Computed values

SbSeCl (#12), +2% biaxial strain in the (100) plane by HSE06+D3 (remark: without LO-TO splitting) => highest phonon wavenumber at q = 0 (without LO–TO splitting) 241 cm-1
YSbO$_3$ (#160) by MACE-MPA-0 (machine-learned potential) => mean atomic volume 18.4 Å³ per atom
Pb$_3$Cd$_2$S$_5$ (#166) by rev-vdW-DF2 => calculated minimum direct band gap 0.893 eV
Rb2BiSbO4 (C2), +3% uniaxial strain along [100] by r²SCAN => lowest optical-branch frequency at the BZ center (negative for an imaginary mode) 56.91 cm-1, average ε$_∞$ 3.564, isotropically averaged refractive index n(λ → ∞) 1.888
CsAlS$_2$ (#15) by GGA-PBEsol => lowest optical-branch frequency at the BZ center (negative for an imaginary mode) 36.05 cm-1, average ε$_∞$ 3.620, isotropically averaged refractive index n(λ → ∞) 1.903
HfO2 (P42/nmc), at 2.5 GPa by HSE => calculated minimum direct band gap 6.474 eV [experiment: HfO2 (phase not stated) at ambient pressure: smallest direct gap = 5.9 eV]
MgBe$_2$P$_2$ (#164) by GGA-PBEsol => mean atomic volume 14.1 Å³ per atom
fluorite-type PbO$_2$ by GGA-PBEsol => mean atomic volume 12.6 Å³ per atom [experiment: PbO2 (P42/mnm): volume = 13.88 Å³/atom (diffraction)]
ZnGa$_2$S$_4$ (#12) by rVV10 => ⟨d⟩ from the Zn site to its 6 NNs 2.517 Å
MgLa$_2$O$_4$ (#64) by r²SCAN => mean atomic volume 13.7 Å³ per atom
HfAuAl (#216) by GGA-PBEsol (remark: doubtful) => average ε$_∞$ 20.94, lattice thermal conductivity at room temperature, averaged over x, y and z 31.20 W/(m K), Tr(κ$_L$)/3 at room temperature with zero isotopic mass variance 31.42 W/(m K), isotropically averaged refractive index n(λ → ∞) 4.576
InAl$_7$N$_5$AsP$_2$ (#6), +1% uniaxial strain along [010] by r²SCAN (remark: doubtful: the gap is so narrow that the bands may be crossed or inverted) => calculated minimum direct band gap 0.119 eV
ordered Mg$_{0.5}$Cd$_{0.5}$O (#166) by M05-2X => calculated minimum direct band gap 7.124 eV
WNbC$_2$ (#38) by SCAN => density of electronic states g(E) within roughly 0.2 eV on either side of the Fermi level 0.596 states/eV per atom
HfSnPtSe$_6$ (#146), +2.4% biaxial strain in the (0001) plane by r2SCAN+D3(BJ) => lowest optical-branch frequency at the BZ center (negative for an imaginary mode) 39.49 cm-1
CdSnS$_2$ (#12), +2.4% biaxial strain in the (001) plane by GGA-PBEsol (remark: without LO-TO splitting) => highest phonon wavenumber at q = 0 (without LO–TO splitting) 240 cm-1